compound; space group; case; theory; remark; result; observed
zinc aluminate spinel; -; -; DD-r²SCANH; -; calculated VBM–CBM gap 7.8 eV; -
FePTe; P21/c; -; PBEsol+DMFT; -; "maximum PM-phase persistent d-shell moment 0.037 Bohr magnetons; maximum equal-time d-shell moment 1.574 Bohr magnetons"; -
CdAlNO; No. 26; -; r²SCAN; -; orientationally averaged effective hole mass (harmonic average) 1.070 m_0; -
MoPt2-type VPt2; -; -0.75% (010) biaxial strain; r²SCAN; without LO-TO splitting; highest optical phonon frequency at Γ 232 cm^-1; -
Pb5STe4; No. 160; -; r²SCAN; -; orientationally averaged effective hole mass (harmonic average) 0.800 m_0; -
Ga4N3As; P3m1; -1.5% uniaxial strain along [1-100]; r²SCAN; -; "cell parameter a 3.329 Å; c lattice constant 11.30 Å; crystal density 6.003 g/cm3; average nearest-neighbor distance 2.004 Å; shortest As–neighbor distance in the first coordination shell 2.293 Å; longest As bond length in the first coordination shell 2.464 Å"; -
MgZnSe2; P-4m2; +1.5% shear strain between [100] and [001]; DD-r²SCANH; -; calculated VBM–CBM gap 3.4 eV; -
Ba2Cu2Cd2S5; C2/m; +2% uniaxial strain along [001]; PBEsol; doubtful; "one-third of the trace of the high-frequency dielectric tensor 7.270; n_avg (long-wavelength limit, mean over directions) 2.696"; -
Cd4HgS4Te; No. 44; under biaxial strain of +2% in the (001) plane, other dimensions fixed; Stillinger-Weber (force field); -; "E(ε) − E(0) 8.276 meV/atom; average of the two in-plane principal stresses (tension taken as positive) 2.400 GPa"; -
Ti2PdB2; No. 65; -; r²SCAN; -; "crystal density 6.569 g/cm3; average nearest-neighbor distance 2.114 Å; cell parameter a 3.026 Å; unit cell dimension b 11.27 Å; c lattice constant 3.319 Å; Pd-site bond length averaged over the 2 nearest neighbours 2.358 Å"; -
TiWAlC; No. 164; -; mBEEF; -; V/N 13 A^3/atom; -
Cu2InGaSe2S2; No. 42; uniaxial strain ε = -2.25% along [010]; r²SCAN; -; lowest ω_opt(Γ) (< 0 if imaginary) 60.91 cm^-1; -
BaPtAuGe2; No. 119; -; r²SCAN; -; density of states within about 0.2 eV of the Fermi energy 0.530 states/eV per atom; -
InAl3TeSe3; No. 8; -; rVV10; -; V/N 29 A^3/atom; -
V4SiTe8; No. 216; -; LDA; -; "density of states within about 0.4 eV of the Fermi energy 0.695 states/eV per atom; near-EF spin polarization 0.62 %; max. atomic spin moment ms 0.755 Bohr magnetons"; -
Ru4TiO8; C2/m; -; r²SCAN; -; V/N 12 A^3/atom; -
PtSBr2; No. 11; -; vdW-DF-C09; without LO-TO splitting; highest optical phonon frequency at Γ 373 cm^-1; -
orthorhombic copper germanium selenide; -; -; r²SCAN; without LO-TO splitting; highest optical phonon frequency at Γ 270 cm^-1; -
α-strontium metasilicate; -; +1.2% (001) biaxial strain; DD-r²SCANH; -; calculated VBM–CBM gap 8.5 eV; -
Mg2ZnCdPt2O8; No. 44; uniaxial strain ε = -1% along [010]; HSE06; -; calculated lowest direct band-gap energy E_dir 2.694 eV; -
PbClI; No. 62; -; r²SCAN+rVV10; -; calculated VBM–CBM gap 3.2 eV; -
SrTiF5; C2/c; -; LDA; -; V/N 15 A^3/atom; -
ZnGaAlS2O2; C2; -; HISS; -; bulk modulus K 77 GPa; -
Ca4N2ClI; No. 166; -; SevenNet-l3i5 (machine-learned potential); -; V/N 21 A^3/atom; -
Ta4Cu; No. 69; -; r²SCAN; -; density of states within about 0.2 eV of the Fermi energy 0.982 states/eV per atom; -
Ge2Si; I41/amd; +2% biaxial strain in the (110) plane, other dimensions held; sX-LDA; -; calculated VBM–CBM gap 0.5 eV; -
M'-type yttrium tantalate; -; -1% (010) biaxial strain; r²SCAN; -; V/N 12 A^3/atom; unstrained YTaO4 (P2/c): volume = 12.22 Å³/atom (diffraction)
PdCu2; No. 164; -; HSE06; -; calculated VBM–CBM gap 0.0 eV; -
TiVGe; No. 189; -; HSE06; doubtful: it includes the strain energy of another functional's geometry; relative energy E_rel (reference: P4/nmm structure) 4.88 meV/atom; -
W3VCN; Imm2; +1.5% biaxial strain in the (010) plane; r²SCAN; -; "density of states within about 0.2 eV of the Fermi energy 0.385 states/eV per atom; E(ε) − E(0) 11.90 meV/atom; average of the two in-plane principal stresses (tension taken as positive) 10.50 GPa"; -
Zr2AlC; No. 166; in the unit cell of Zr2GaC; LDA; -; "density of states within about 0.2 eV of the Fermi energy 0.401 states/eV per atom; mean magnitude of the group velocity on the Fermi surface 4.363 10⁵ m/s"; -
LaNiZnGe; R3m; -; r²SCAN+rVV10; -; E_form -0.5 eV per atom; -